AlGaSb2O8 (space group #3)
functional: r²SCAN
mass density: 6.269 g cm⁻³
average distance from each atom to its closest neighbor: 1.932 angstrom
average distance between Ga and its 6 nearest neighbours: 2.000 angstrom
average distance between Al and its 6 nearest neighbours: 1.930 angstrom

Ta3V3N10 (space group #38)
functional: r²SCAN
mass density: 7.363 g cm⁻³
average distance from each atom to its closest neighbor: 1.906 angstrom
lattice constant a: 9.964 angstrom
cell parameter along the b axis: 3.835 angstrom
c: 9.865 angstrom
average distance between Ta and its 6 nearest neighbours: 2.063 angstrom

SrYO4 (space group #12)
functional: GGA-PBEsol
mass density: 4.640 g cm⁻³
average distance from each atom to its closest neighbor: 1.943 angstrom
lattice constant a: 13.97 angstrom
cell parameter along the b axis: 3.874 angstrom
c: 6.802 angstrom
angle β between the conventional lattice vectors a and c: 110.7 °

ScPdCu4 (space group #216)
functional: r²SCAN
mass density: 8.338 g cm⁻³
average distance from each atom to its closest neighbor: 2.560 angstrom
lattice constant a: 6.862 angstrom
average distance between Cu and its 6 nearest neighbours: 2.426 angstrom

ZnCdSe4 (space group P21/c)
functional: GGA-PBEsol
mass density: 6.190 g cm⁻³
average distance from each atom to its closest neighbor: 2.483 angstrom
lattice constant a: 6.413 angstrom
cell parameter along the b axis: 6.430 angstrom
c: 6.425 angstrom
angle β between the conventional lattice vectors a and c: 91.03 °

Hf3ZrW4Ag4 (space group I4mm)
functional: r²SCAN
mass density: 13.81 g cm⁻³
average distance from each atom to its closest neighbor: 2.821 angstrom
lattice constant a: 4.675 angstrom
c: 19.73 angstrom
average distance between Hf and its 14 nearest neighbours: 3.057 angstrom
average distance between Zr and its 14 nearest neighbours: 3.065 angstrom

Cd6Zn4Se2Te5S3 (space group #6)
functional: GGA-PBEsol
mass density: 5.519 g cm⁻³
average distance from each atom to its closest neighbor: 2.531 angstrom
lattice constant a: 7.361 angstrom
cell parameter along the b axis: 4.269 angstrom
c: 17.66 angstrom
angle β between the conventional lattice vectors a and c: 97.71 °

LaY3O6 (space group Cm)
functional: GGA-PBEsol
mass density: 5.973 g cm⁻³
average distance from each atom to its closest neighbor: 2.252 angstrom
lattice constant a: 13.30 angstrom
cell parameter along the b axis: 3.670 angstrom
c: 6.501 angstrom
angle β between the conventional lattice vectors a and c: 118.5 °

Fe2AlCd11 (space group #8)
functional: r²SCAN
mass density: 8.110 g cm⁻³
average distance from each atom to its closest neighbor: 2.722 angstrom
lattice constant a: 7.157 angstrom
cell parameter along the b axis: 8.411 angstrom
c: 9.358 angstrom
angle β between the conventional lattice vectors a and c: 91.39 °

RuPd3Si2Ge2 (space group #6)
functional: r²SCAN
mass density: 8.579 g cm⁻³
average distance from each atom to its closest neighbor: 2.437 angstrom
lattice constant a: 5.729 angstrom
cell parameter along the b axis: 3.286 angstrom
c: 6.394 angstrom
angle β between the conventional lattice vectors a and c: 90.06 °

Ti3Co2Si3 (space group #63)
functional: r²SCAN
mass density: 5.349 g cm⁻³
average distance from each atom to its closest neighbor: 2.353 angstrom
lattice constant a: 3.666 angstrom
cell parameter along the b axis: 9.624 angstrom
c: 12.17 angstrom
average distance between Ti and its 15 nearest neighbours: 2.885 angstrom

SrNiSn3 (space group #107)
functional: r²SCAN
mass density: 6.786 g cm⁻³
average distance from each atom to its closest neighbor: 2.714 angstrom
lattice constant a: 4.747 angstrom
c: 10.91 angstrom
mean nearest-neighbour (NN) separation for tin: 2.546 angstrom
measured: a = 4.74, c = 10.88 Å (single crystal, single-crystal X-ray diffraction)

KNa3Ag2SbBi (space group Pm)
functional: GGA-PBEsol
mass density: 4.810 g cm⁻³
average distance from each atom to its closest neighbor: 3.009 angstrom
lattice constant a: 6.067 angstrom
cell parameter along the b axis: 5.823 angstrom
c: 6.524 angstrom
angle β between the conventional lattice vectors a and c: 101.3 °

Mg2Ag2BiSb (space group #74)
functional: r²SCAN
mass density: 7.193 g cm⁻³
average distance from each atom to its closest neighbor: 2.939 angstrom
lattice constant a: 6.298 angstrom
cell parameter along the b axis: 6.323 angstrom
c: 13.80 angstrom
average distance between Bi and its 9 nearest neighbours: 3.066 angstrom

Y2Sc4AsS5 (space group #1)
functional: r²SCAN
mass density: 4.228 g cm⁻³
average distance from each atom to its closest neighbor: 2.642 angstrom
lattice constant a: 6.581 angstrom
cell parameter along the b axis: 6.582 angstrom
c: 6.582 angstrom
average distance between Sc and its 6 nearest neighbours: 2.665 angstrom

Ta2W4Ga7B (space group C2)
functional: r²SCAN
mass density: 12.67 g cm⁻³
average distance from each atom to its closest neighbor: 2.519 angstrom
lattice constant a: 5.181 angstrom
cell parameter along the b axis: 17.49 angstrom
c: 5.179 angstrom
angle β between the conventional lattice vectors a and c: 116.9 °

La3Li3Sb4 (space group #220)
functional: GGA-PBEsol
mass density: 6.353 g cm⁻³
average distance from each atom to its closest neighbor: 2.826 angstrom
lattice constant a: 9.888 angstrom
average distance between Sb and its 3 nearest neighbours: 2.740 angstrom

V2AlFe5 (space group C222)
functional: r²SCAN
remark: doubtful
mass density: 6.852 g cm⁻³
average distance from each atom to its closest neighbor: 2.466 angstrom
lattice constant a: 4.946 angstrom
cell parameter along the b axis: 8.090 angstrom
c: 4.943 angstrom
average distance between Al and its 12 nearest neighbours: 2.611 angstrom

TiCu9 (space group #12)
functional: r²SCAN
mass density: 8.604 g cm⁻³
average distance from each atom to its closest neighbor: 2.534 angstrom
lattice constant a: 8.107 angstrom
cell parameter along the b axis: 3.602 angstrom
c: 8.192 angstrom
angle β between the conventional lattice vectors a and c: 90.69 °

Mg2CoCu3O6 (space group #6)
functional: r²SCAN
mass density: 5.564 g cm⁻³
average distance from each atom to its closest neighbor: 1.965 angstrom
lattice constant a: 3.115 angstrom
cell parameter along the b axis: 4.053 angstrom
c: 9.346 angstrom
angle β between the conventional lattice vectors a and c: 94.38 °

V6AlSn (space group Pm-3)
functional: r²SCAN
mass density: 6.526 g cm⁻³
average distance from each atom to its closest neighbor: 2.378 angstrom
average distance between Sn and its 12 nearest neighbours: 2.755 angstrom
average distance between Al and its 12 nearest neighbours: 2.681 angstrom

Al2Ga2PSb3 (space group #38)
functional: r²SCAN
mass density: 4.557 g cm⁻³
average distance from each atom to its closest neighbor: 2.520 angstrom
lattice constant a: 4.238 angstrom
cell parameter along the b axis: 8.476 angstrom
c: 11.96 angstrom
average distance between Al and its 4 nearest neighbours: 2.595 angstrom

Ca2CuS3 (space group #12)
functional: r²SCAN
mass density: 3.162 g cm⁻³
average distance from each atom to its closest neighbor: 2.465 angstrom
mean nearest-neighbour (NN) separation for sulfur: 2.287 angstrom

Pb8Sn2Se6Te3S (space group #6)
functional: GGA-PBEsol
mass density: 7.928 g cm⁻³
average distance from each atom to its closest neighbor: 3.033 angstrom
lattice constant a: 7.521 angstrom
cell parameter along the b axis: 4.359 angstrom
c: 17.96 angstrom
angle β between the conventional lattice vectors a and c: 98.08 °